Li4CaCr3O12 (space group #82) by DFT (r2SCAN) → net spin moment 0.00 μB/atom
BaAgTeF (space group #166), interstitial H (H(i)) by r²SCAN+rVV10, against HSE06's band edges → E_C − E_D 1.97 eV
CuPd(NO3)4 (space group #4) by r²SCAN+U+rVV10 → V/N 12.9 A^3/atom
Fe2O3 (space group #61) by DFT (r2SCAN) → compression modulus 196 GPa [experimental value: Fe2O3 (R-3c): bulk modulus = 231 GPa (powder, X-ray diffraction under hydrostatic compression below 30 kbar)]